{"compound": "orthorhombic barium digermanide", "method": "r²SCAN+rVV10", "formation energy [eV per atom]": -0.64}
{"compound": "orthorhombic Sc3Ni2Si3", "space_group": "Cmcm", "method": "r2SCAN meta-GGA", "formation energy [eV per atom]": -0.90}
{"compound": "tetragonal Cu2AlBSe4", "space_group": "I-4", "method": "r2SCAN meta-GGA", "formation energy [eV per atom]": -0.46}
{"compound": "orthorhombic Rb2HfS3", "space_group": "Pnma", "method": "r2SCAN meta-GGA", "formation energy [eV per atom]": -1.74}
{"compound": "HfTi3", "space_group": "P63/mmc", "method": "r2SCAN meta-GGA", "formation energy [eV per atom]": 0.03}
{"compound": "orthorhombic Ti5Si4", "space_group": "Pnma", "method": "r2SCAN meta-GGA", "formation energy [eV per atom]": -0.81, "measured": "Ti5Si4 (P41212): formation enthalpy = -683 kJ/mol, or -0.786 eV/atom (mass spectrometry)"}
{"compound": "Sc2O", "space_group": "I41/amd", "method": "r2SCAN meta-GGA", "formation energy [eV per atom]": -2.14}
{"compound": "Bi4Se3S3", "space_group": "Pmc21", "method": "r²SCAN+D4", "formation energy [eV per atom]": -0.43}
{"compound": "Dion–Jacobson RbLaNb2O7", "space_group": "P4/mmm", "method": "r2SCAN meta-GGA", "formation energy [eV per atom]": -3.09}
{"compound": "monoclinic Mg2ZnS3", "space_group": "Cc", "method": "r²SCAN+rVV10", "formation energy [eV per atom]": -1.41}
{"compound": "hexagonal Sc4AlN3", "space_group": "P6_3/mmc", "method": "r2SCAN meta-GGA", "formation energy [eV per atom]": -1.73}
{"compound": "cubic barium indium tantalate", "space_group": "Fm-3m", "method": "r2SCAN meta-GGA", "formation energy [eV per atom]": -2.98}
{"compound": "trigonal Ti6Ga2O", "space_group": "P-3m1", "method": "r2SCAN meta-GGA", "formation energy [eV per atom]": -0.97}
{"compound": "LaTc2Ge2", "space_group": "I4/mmm", "method": "r2SCAN meta-GGA", "formation energy [eV per atom]": -0.48}
{"compound": "Nb3AlC2", "space_group": "P63/mmc", "method": "r2SCAN meta-GGA", "formation energy [eV per atom]": -0.64}
{"compound": "ScHf6N8", "space_group": "Fm-3m", "method": "r2SCAN meta-GGA", "formation energy [eV per atom]": -1.93}
{"compound": "δ-lanthanum metaborate", "method": "r2SCAN meta-GGA", "formation energy [eV per atom]": -2.98}
{"compound": "monoclinic Mo2NiP", "space_group": "C2/m", "method": "r2SCAN meta-GGA", "formation energy [eV per atom]": -0.42}
{"compound": "Pt3Al", "space_group": "P4/mbm", "method": "r2SCAN meta-GGA", "formation energy [eV per atom]": -0.74, "measured": "formation enthalpy = -280 kJ/mol (quoted from the de Boer 1988 and Pretorius 1991 compilations)"}
{"compound": "Sc2Sn", "space_group": "Pnma", "method": "r2SCAN meta-GGA", "formation energy [eV per atom]": -0.63}
{"compound": "wurtzite-stannite copper cadmium germanium sulfide", "method": "r²SCAN+rVV10", "formation energy [eV per atom]": -0.52}
{"compound": "YTe2", "space_group": "P4/nmm", "method": "r²SCAN+rVV10", "formation energy [eV per atom]": -1.38}
{"compound": "tetragonal ScV2Ga4", "space_group": "I4/mmm", "method": "r2SCAN meta-GGA", "formation energy [eV per atom]": -0.51}
{"compound": "orthorhombic Cd4OS3", "space_group": "Pmn2_1", "method": "r2SCAN meta-GGA", "formation energy [eV per atom]": -0.88}
{"compound": "rhombohedral Bi2SeS2", "space_group": "R-3m", "method": "r²SCAN+D4", "formation energy [eV per atom]": -0.41}
{"compound": "Aurivillius-phase calcium bismuth tantalate", "space_group": "Cmc2_1", "method": "r2SCAN meta-GGA", "formation energy [eV per atom]": -2.61}
{"compound": "monoclinic GaGeO3", "space_group": "P2_1/c", "method": "r2SCAN meta-GGA", "formation energy [eV per atom]": -1.73}
{"compound": "W2Mn3Si", "space_group": "P63/mmc", "method": "r2SCAN meta-GGA", "formation energy [eV per atom]": -0.14}
{"compound": "tetragonal MgCdZn2S4", "space_group": "I-42m", "method": "r2SCAN meta-GGA", "formation energy [eV per atom]": -1.09}
{"compound": "orthorhombic UMn6Ge6", "space_group": "Immm", "method": "r2SCAN meta-GGA", "formation energy [eV per atom]": -0.20}
{"compound": "orthorhombic Rh2ZrSi", "space_group": "Cmcm", "method": "r2SCAN meta-GGA", "formation energy [eV per atom]": -1.03}
{"compound": "Mn3N", "space_group": "P6322", "method": "r2SCAN meta-GGA", "formation energy [eV per atom]": -0.34, "measured": "Mn3N (phase not stated): formation enthalpy = -31.2 kcal/mol (298 K)"}